NH4Al(BH4)4 (Fddd): theory against experiment

Volume
- calculated, r2SCAN+rVV10: 8.35 Å³/atom
- expt.: 8.94 Å³/atom (240 K, diffraction)